compound & space group & method & mean atomic volume [Å³/atom] & experiment \\
\hline
Al2HfO5 & Cmcm & DFT-PBEsol & 11.0 & - \\
fcc iridium & Fm$\bar{3}$m, #225 & DFT (LDA) & 13.9 & volume 14.15 Å³/atom (diffraction) \\
Y2ScAlN4 & Cm & MACE-MPA-0 (machine-learned potential) & 12.8 & - \\
fcc actinium & - & DFT-PBEsol & 42.3 & - \\
HfTa$_{2}$C$_{3}$ & Cmcm, #63 & DFT-PBEsol & 11.4 & - \\
CuPN2 & I-42d & DFT-r2SCAN & 9.5 & - \\
LuY & R$\bar{3}$m, #166 & MACE-MPA-0 (machine-learned potential) & 30.8 & - \\
Li$_{2}$AlInTe$_{4}$ & I$\bar{4}$, #82 & DFT-PBEsol & 31.0 & - \\
Cu$_{12}$Sn$_{2}$SiGe & Fmm2, #42 & DFT-PBE & 13.6 & - \\
Cd$_{2}$ZnS$_{3}$ & C2, #5 & DFT-PBEsol & 22.7 & - \\
tantalum phosphide & I4$_{1}$md, #109 & DFT-PBEsol & 15.5 & - \\
Fe8SeSTe6 & Amm2 & DFT-PBE & 22.7 & - \\